## indium tantalate (#12)
r2SCAN results
remark: without LO-TO splitting
highest-frequency Γ mode without LO–TO splitting: 911 cm⁻¹
measured: InTaO4 (P2/c): highest zone-centre phonon 829 cm⁻¹ (powder, Raman scattering)

## MgSnP2O8 (C2/m), -0.5% biaxial strain in the (100) plane
SevenNet-0 (machine-learned potential) results
mean atomic volume: 11.9 A^3/atom

## CaClInO2 (#12)
MACE-MPA-0 (machine-learned potential) results
mean atomic volume: 19.3 A^3/atom

## Hf3Se5Te3Ti (#156), 4 GPa
rVV10 results
mean atomic volume: 24.6 A^3/atom